Simulation summary

compound, symmetry, system, functional, remark, highest phonon wavenumber at q = 0 (without LO–TO splitting) [1/cm], experiment
cubic Mg4PbSiO8, F-43m, -, MACE-MPA-0 (machine-learned potential), without LO-TO splitting, 714, -
trigonal Nb4BPS2, P-3m1, -, SevenNet-l3i5 (machine-learned potential), without LO-TO splitting, 570, -
cubic RbCl, Fm-3m, on the lattice of CsCl, PET-MAD-S 1.6 (machine-learned potential), without LO-TO splitting, 76, "unstrained RbCl (NaCl type, Fm-3m): zone-centre TO phonon = 120.5 cm⁻¹ (infrared absorption)"
B1 CsF, -, -, r²SCAN, without LO-TO splitting, 124, "CsF (Fm-3m): highest zone-centre phonon = 127 cm⁻¹ (film, far-infrared transmission)"
trigonal Cd3SeTe2, P3m1, -, Stillinger-Weber (force field), without LO-TO splitting, 237, -
hexagonal H4PF, P6_3mc, -, GGA-PBE, without LO-TO splitting, 2179, -
cubic NbSTe, F-43m, -, GGA-PBE, without LO-TO splitting, 377, -
cubic perovskite KNiF3, -, -0.75% biaxial strain in the (001) plane, PBEsol+U, not the ground state; without LO-TO splitting, 484, unstrained KNiF3 (Pm-3m): highest zone-centre phonon = 447.5 cm⁻¹ (infrared reflectivity fit)
tetragonal Au2HgSiTe4, I-42m, -, MACE-MPA-0+D3(BJ) (machine-learned potential), without LO-TO splitting, 295, -
tetragonal NbP, I4_1md, -2% uniaxial strain along [110], GGA-PBEsol, without LO-TO splitting, 394, "unstrained NbP (I41md): highest zone-centre phonon = 391 cm⁻¹ (single crystal, Raman at room temperature)"
Sr2CoAg, P4/mmm, -, PET-OMat-S (machine-learned potential), without LO-TO splitting, 124, -
GaAl2B2As5, Imm2, -1% uniaxial strain along [100], r²SCAN, without LO-TO splitting, 618, -